First-principles data

| Crystal | Space group | System | experimental value | Functional | Remark | Result |
|---|---|---|---|---|---|---|
| SrV4O11 | R-3m | - | - | PBE+U | - | ΔH_f -2.47 eV per atom |
| CoAg | Pm-3m | - | - | DFT (r2SCAN) | doubtful: it includes the strain energy of another functional's geometry | E − E(Cmmm) 149.5 meV atom⁻¹ |
| ordered Ga0.4Al0.6P0.6As0.4 | R3m | [0001] axis strained uniaxially by +1.5% | - | DFT (PBE) | - | average lateral strain -0.273 % |
| Fe3V2O8 | Cmce | - | - | DFT (r2SCAN) | - | maximum spin magnetic moment on a single atom 3.710 μ_B |
| V2MoO6 | P21/c | - | - | PBE+U | - | net spin moment 0.44 Bohr magnetons per atom |
| InS | P-6m2 | on the lattice of InSe | unstrained InS (orthorhombic, Pnnm): band gap = 2.11 eV (single crystal, 10 K, optical absorption) | PBE0@PBE | - | calculated E_g 1.70 eV |
| GeSe (germanium selenide) | - | ultrathin sheet, biaxially strained in plane by -1.5% | - | DFT (PBEsol) | - | calculated E_g 0.59 eV |
| MoO2Br2 (molybdenum dibromide dioxide) | Cc | - | - | rev-vdW-DF2 | doubtful | hole effective mass (harmonic mean over directions) 1.392 m0 |
| BiP (bismuth phosphide) | R3m | - | - | DFT (r2SCAN) | - | V/N 26.0 Å^3/atom |
| SnSiC2 | P-6m2 | - | - | rev-vdW-DF2 | - | electron band mass 0.32 m0 |
| AuSb2 (gold diantimonide) | Fm-3m | - | volume = 24.57 Å³/atom (diffraction) | CHGNet 0.3.0 (machine-learned potential) | - | V/N 26.4 Å^3/atom |
| Ti3VNi2Al6 | P2/m | - | - | PET-OMat-S (machine-learned potential) | without LO-TO splitting | top zone-centre optical mode 372 cm-1 |
| PtS2 | P-3m1 | - | volume = 18.26 Å³/atom (diffraction) | PBE+D3(BJ) | - | V/N 17.2 Å^3/atom |
| B1 lanthanum monosulfide | - | P = 3 GPa | LaS (NaCl type, Fm-3m) at ambient pressure: melting point = 2327 °C | DFT (PBEsol) | - | DOS near E_F (about ±0.2 eV) 0.525 states/eV per atom; average Fermi velocity 7.447 10⁵ m/s; melting point 2976 K |
| rutile GeO2 | P42/mnm | - | C33 = 599.4 GPa (single crystal, ultrasonics), C44 = 161.5 GPa (single crystal, ultrasonics), Poisson's ratio = 0.26 (tetragonal), longitudinal speed of sound = 8.56 km/s (rutile, 293 K, Hill average of single-crystal elastic constants, ultrasonic pulse), transverse speed of sound = 4.9 km/s (rutile, 298 K), Debye temperature = 870 K (tetragonal) | DFT (r2SCAN) | - | C33 586.1 GPa; C44 158.3 GPa; isotropic Poisson ratio (VRH) 0.253; polycrystalline P-wave velocity 8.500 km/s; shear sound speed (polycrystalline) 4.886 km/s; Θ_D (elastic) 768.1 K |
| SrMnBi2 | I-4m2 | +1.5% uniaxial strain along [110] | - | DFT (PBEsol) | - | average lateral strain -0.424 % |
| WTiO4 | Pmn2_1 | P = 4 GPa | - | vdW-DF-cx | - | calculated E_g 0.00 eV |
| WSTe | R3m | - | - | r2SCAN+rVV10 | doubtful: it includes the strain energy of another functional's geometry | ΔH_f -0.45 eV per atom |
| tetragonal calcium titanate perovskite | - | - | CaTiO3 (monoclinic): formation enthalpy = -1662 kJ/mol | DFT (PBEsol) | doubtful: it includes the strain energy of another functional's geometry | ΔH_f -3.21 eV per atom |
| FeNiZnPb | P4mm | - | - | DFT-LDA | - | DOS near E_F (about ±0.2 eV) 0.841 states/eV per atom; average Fermi velocity 2.429 10⁵ m/s; degree of spin polarisation around E_F -60.84 %; maximum spin magnetic moment on a single atom 2.721 μ_B |
| KBiZr2O6 | Pmm2 | - | - | DFT (PBE) | - | ΔH_f -2.60 eV per atom |
| CoNi2Si6 | I4/mmm | -1% (110) biaxial strain | - | DFT-LDA | - | DOS near E_F (about ±0.2 eV) 0.170 states/eV per atom |
| NaN3 (sodium azide) | C2/m | P = 6 GPa | NaN3 (R-3m) at ambient pressure: electronic permittivity = 2.2, refractive index = 1.52 (along c) | DFT (PBEsol) | - | frequency of the lowest Γ-point optical mode (negative values denote imaginary frequencies) 188.1 cm-1; average high-frequency dielectric constant 2.687; mean long-wavelength refractive index 1.639 |
| InB3P2Sb2 | R3m | - | - | HSEsol | doubtful: the step to a band edge, which was taken from another method's bands, may not hold here | calculated E_g 0.65 eV |
| SmAsO4 | I41/a | -3.6% uniaxial strain along [100] | - | DFT (PBEsol) | - | maximum spin magnetic moment on a single atom 4.959 μ_B; energy relative to the unstrained structure 5.910 meV atom⁻¹; tension-positive uniaxial stress -4.554 GPa |
| awaruite (Ni3Fe) | - | - | - | PW91 | doubtful | average Fermi velocity 3.274 10⁵ m/s |
| Ti2CdPb | Pmmm | -0.75% (001) biaxial strain | - | DFT (PBE) | - | DOS near E_F (about ±0.2 eV) 0.859 states/eV per atom; average Fermi velocity 2.995 10⁵ m/s; energy relative to the unstrained structure 1.226 meV atom⁻¹; mean in-plane stress (negative in compression) -1.300 GPa |
| MnBr2 (manganese(II) bromide) | - | ultrathin sheet | - | DFT (PBE) | - | VBM depth below vacuum 6.02 eV |
| NiCoB2 | Pmn2_1 | - | - | MACE-MPA-0 (machine-learned potential) | - | VRH shear modulus G 109.3 GPa; aggregate Young's modulus Y (VRH) 288.1 GPa |
| Ge (germanium) | I4/mmm | - | Ge (diamond, Fd-3m): density = 5.327 g/cm³ (298 K) | DFT-LDA | - | density 5.105 g/cm^3; nearest-neighbor distance averaged over all atoms 2.427 Å; cell parameter a 6.887 Å; unit-cell parameter c 3.985 Å; average nearest-neighbor distance at the 4-coordinate Ge site 2.445 Å |
| ordered In0.5Ga0.5Se | - | ultrathin sheet | - | DFT (PBEsol) | - | average in-plane Young's modulus of the sheet 58.50 N/m |
| MoSSe | P3m1 | - | MoSSe (P3m1): optical gap = 1.68 eV (film, 1 layer, photoluminescence) | HSE06@PBE | - | calculated E_g 0.97 eV |